DFT results

## Mg2Ge3O8 in C2/m
PBEsol results
mean electronic relative permittivity: 3.557
long-wavelength refractive index (mean over directions): 1.886

## Na<sub>2</sub>BeGeS<sub>4</sub> in I-4
r2SCAN results
density: 2.566 g/cm³
mean distance to the nearest neighbour: 2.297 Å
lattice constant a: 6.227 Å
lattice constant c: 8.540 Å
mean distance from S to its 2 nearest neighbours: 2.171 Å

## tialite (Al<sub>2</sub>TiO<sub>5</sub>), +1.5% (100) biaxial strain
r2SCAN results
longest distance from O to its first shell of neighbours: 2.176 Å
strain normal to the (100) plane: -1.250 %

## ZrNiCuAl in P-6m2
WC results
volume: 14.7 Å³ per atom

## In<sub>2</sub>GaAl<sub>2</sub>P<sub>5</sub> in I-4m2
GFN1-xTB (tight binding) results
elastic constant C44: 39.00 GPa
Poisson's ratio (Hill average): 0.308
Vickers hardness (empirical estimate): 4.712 GPa
longitudinal speed of sound in a polycrystal: 5.587 km/s
transverse speed of sound in a polycrystal: 2.943 km/s
elastic Debye temperature: 342.4 K

## BaInSnH in P3m1
PET-OMAD-S (machine-learned potential) results
lowest optical phonon at the zone centre (negative if imaginary): 85.25 cm⁻¹

## CuAgZnSiSe<sub>4</sub> in I-4
HSE06 results
theoretical smallest direct gap: 1.441 eV

## TiCuB in Cmcm
LDA results
energy of formation: -0.65 eV per atom

## AlN in F-43m, [001] axis strained by +4.5%, remaining dimensions unchanged
MEAM (force field) results
energy relative to the unstrained cell: 17.94 meV/atom
uniaxial stress, positive in tension: 11.94 GPa

## CdB in R-3m
BEEF-vdW results
remark: doubtful: it relaxed to a cell whose proportions differ from the given one's by over 8%
volume: 14.6 Å³ per atom

## BaPbW2O8 in I-4m2
PET-OMAD-S (machine-learned potential) results
elastic constant C44: 1.70 GPa
Poisson's ratio (Hill average): 0.424
longitudinal speed of sound in a polycrystal: 3.338 km/s
transverse speed of sound in a polycrystal: 1.213 km/s
elastic Debye temperature: 156.1 K

## AlB2-type VB2 in P6/mmm
HSE06 results
volume: 7.6 Å³ per atom
experiment: volume 7.82 Å³/atom (diffraction)

## Cu<sub>3</sub>InSnSe<sub>2</sub> in R-3m
SG4 results
density of states within about 0.2 eV of the Fermi level: 0.483 states/eV per atom

## Ta<sub>2</sub>NbSi in Ama2, -1% (010) biaxial strain
r2SCAN results
theoretical band gap: 0.00 eV

## BaLaHf<sub>2</sub>O<sub>6</sub> in P4/mmm
LDA results
remark: doubtful: it includes the strain energy of another functional's geometry
energy of formation: -3.59 eV per atom

## Ag4Al3 in Immm, -2% biaxial strain in the (001) plane
EAM (force field) results
remark: doubtful: it relaxed to a cell whose proportions differ from the given one's by over 8%
energy relative to the unstrained cell: 6.776 meV/atom
mean in-plane stress, positive in tension: -3.275 GPa

## CdZnAl<sub>4</sub>O<sub>8</sub> in F-43m
PET-OMAD-S (machine-learned potential) results
lowest optical phonon at the zone centre (negative if imaginary): 152.7 cm⁻¹
mean lattice thermal conductivity at 300 K: 10.16 W/(m K)
mean lattice thermal conductivity at 300 K with a single isotope of each element: 10.35 W/(m K)

## Li2TlAsBr6 in R-3, on the lattice of Li2TlSbBr6
PET-OMat-S (machine-learned potential) results
remark: without LO-TO splitting
top optical phonon: 248 cm⁻¹

## CsInO<sub>2</sub> in R-3m
PBEsol+D3 results
remark: without LO-TO splitting
top optical phonon: 464 cm⁻¹

## TiMoS<sub>2</sub>Te<sub>2</sub> in P-6m2
r²SCAN+rVV10 results
lattice constant a: 3.438 Å
lattice constant c: 13.03 Å
density: 5.768 g/cm³
mean distance to the nearest neighbour: 2.589 Å

## BiCuOTe in P4/nmm
HSE06 results
theoretical band gap: 0.45 eV
experiment: band gap 0.4 eV (approximate value)

## GeSb<sub>2</sub>Se<sub>2</sub>Te<sub>2</sub> in R-3m
LDA results
remark: without LO-TO splitting
top optical phonon: 178 cm⁻¹

## LiCa<sub>2</sub>AsO in P4/mmm
r²SCAN+D3(BJ) results
energy of formation: -2.04 eV per atom

## Ti<sub>3</sub>NbCu<sub>2</sub> in P4/mmm
PET-OMat-S (machine-learned potential) results
remark: without LO-TO splitting
top optical phonon: 247 cm⁻¹

## Mg3Cd3HfO8 in C2/m
MACE-MPA-0 (machine-learned potential) results
highest zone-centre vibration of the computed cell: 609.4 cm⁻¹
energy of mixing from Mg6HfO8 and Cd6HfO8 in the Fm-3m structure: 58.42 meV/atom

## Sc2Sn2O7 in C2/m
HSE06+BSE results
binding energy of the lowest direct exciton: 0.542 eV
energy of the lowest bright exciton: 4.295 eV
refractive index at 589 nm with excitons: 2.007

## Hf<sub>4</sub>Nb<sub>4</sub>ZnIn in Cmmm
r2SCAN results
bulk modulus: 129 GPa

## ZnTe in P6422, +1.2% biaxial strain in the (11-20) plane
HSE06 results
theoretical smallest direct gap: 1.272 eV
energy relative to the unstrained cell: 2.356 meV/atom
mean in-plane stress, positive in tension: 1.191 GPa
experiment: unstrained ZnTe (cubic, F-43m): band gap 2.28 eV (300 K, direct)

## MgGeSe<sub>2</sub> in P-3m1
SCAN results
hole mass (harmonic mean over directions): 0.778 m_e

## Co<sub>4</sub>RuWSi<sub>4</sub> in Cmmm
r2SCAN results
remark: doubtful: the cell and its end members may not have kept one structure
energy of mixing from Co2WSi2 and Co2RuSi2 in the I4/mmm structure: 14.97 meV/atom

## GaAl3P3As in R3m
HSE06 results
remark: doubtful: it includes the strain energy of another functional's geometry
energy of formation: -0.65 eV per atom

## Mg2Si in Fm-3m
WC results
volume: 21.1 Å³ per atom
experiment: volume 21.22 Å³/atom (diffraction)